DFT results

wurtzite gallium mononitride was studied in DFT (LDA), where its calculated band gap equals 1.97 eV. In the lab, GaN (P63mc) shows a band gap of 3.4 eV (2H).
Within DFT-PBEsol, an ultrathin sheet of gallium monotelluride (GaTe) (+3% uniaxial strain in its plane, at right angles to a shortest lattice vector, other dimensions held) is found to have an energy relative to the unstrained cell of 5.017 meV/atom and a uniaxial stress, positive in tension of 1.651 N/m.
Within r2SCAN+rVV10, NbMo3S7Se in No. 6 (-3% biaxial strain in the (001) plane) is found to have a calculated band gap of 0.00 eV.
BaPbZr2O6 in No. 123 was studied in DFT (LDA) (remark: doubtful), where its mean electron effective mass equals 0.90 m_e.
Within DFT-PBE, HfWO5 in I4mm is found to have a lattice constant a of 5.322 Å, a lattice constant c of 9.676 Å, a density of 5.359 g/cm³ and a mean distance to the nearest neighbour of 1.879 Å.
ZnPbSi in P63/mmc was studied in DFT-PBEsol, where its lowest optical phonon at the zone centre (negative if imaginary) equals -36.85 cm⁻¹.
elemental sulfur (S) in No. 154 was studied in DFT-r2SCAN, where its bulk modulus equals 12 GPa. As measured, S (orthorhombic, Fddd) has a bulk modulus of 7.7 GPa.
Within DFT-HSE06, cristobalite-type germanium oxide in No. 92 is found to have a calculated band gap of 4.95 eV. When GeO2 (rutile, P42/mnm) is measured, the band gap is 4.68 eV (10 K, optical absorption).